crystal & space group & system & experimental value & functional & remark & result \\
\hline
monoclinic ordered Ga1.5Al0.5O3 & Cm, No. 8 & -1.6% (100) biaxial strain & Ga1.5Al0.5O3 (alloy, monoclinic beta, C2/m): band gap = 5.15 eV (film, XPS energy loss onset) & HSE06@PBE & - & computed lowest direct bandgap 4.379 eV \\
trigonal TaTi & P3m1, No. 156 & - & - & PET-OMat-S (machine-learned potential) & - & cell volume per atom 18.0 A^3/atom \\
tetragonal FeSe & P4/nmm, No. 129 & - & FeSe (P4/nmm): plasma energy = 1.36 eV (roughly, in the basal plane, from two Drude terms together, at 8 and 300 K, by infrared and optical reflectance, on a film), plasma energy = 1.36 eV (film, in the basal plane, 300 K, infrared conductivity) & rev-vdW-DF2 & doubtful & electronic DOS in a window of about ±0.2 eV centered on the Fermi energy 0.754 states/eV per atom; average electron speed at the Fermi level 2.443 10⁵ m/s; Drude plasma energy ħω_p averaged over directions 2.813 eV; intraband plasma energy for polarisation parallel to the basal plane 3.402 eV; ħω_p,c 0.772 eV; directionally averaged resistivity–mean free path product 17.53 10⁻¹⁶ Ω m² \\
hexagonal GaO3Y & P63/mmc, No. 194 & at a pressure of 3 GPa & - & HSE06@PBE & - & computed lowest direct bandgap 4.718 eV \\
tetragonal GeIrRuSi & P4mm, No. 99 & - & - & LAK & - & ΔE_f -0.24 eV/atom \\
trigonal MoN2Zr & P-3m1, No. 164 & - & - & WC & doubtful & electronic DOS in a window of about ±0.2 eV centered on the Fermi energy 0.324 states/eV per atom \\
monoclinic AsGaInSb & Pm, No. 6 & - & - & r2SCAN & - & cell volume per atom 28.8 A^3/atom \\
hexagonal AlTi & P-6m2, No. 187 & +1% (0001) biaxial strain & - & LAK & - & electronic DOS in a window of about ±0.2 eV centered on the Fermi energy 1.133 states/eV per atom; average electron speed at the Fermi level 3.215 10⁵ m/s; strain energy E_s 2.313 meV atom⁻¹; ⟨σ_∥⟩ (tension positive) 2.090 GPa \\
cubic Ta & Fm-3m, No. 225 & - & Ta (P-421m): volume = 18.41 Å³/atom (diffraction) & PBE & - & cell volume per atom 18.8 A^3/atom \\
rhombohedral BaHf2Ni2O8 & R-3, No. 148 & - & - & r2SCAN & - & largest atomic spin magnetic moment 1.030 μB \\
rhombohedral Bi2SeTe2 & R3m, No. 160 & +0.8% uniaxial strain parallel to [1-100] & - & GFN1-xTB (tight binding) & - & strain energy E_s 0.172 meV atom⁻¹; σ (uniaxial, tension positive) 0.220 GPa \\
orthorhombic HfO6Sr2Zr & Amm2, No. 38 & - & - & TPSS & doubtful: it includes the strain energy of another functional's geometry & ΔE_f -3.38 eV/atom \\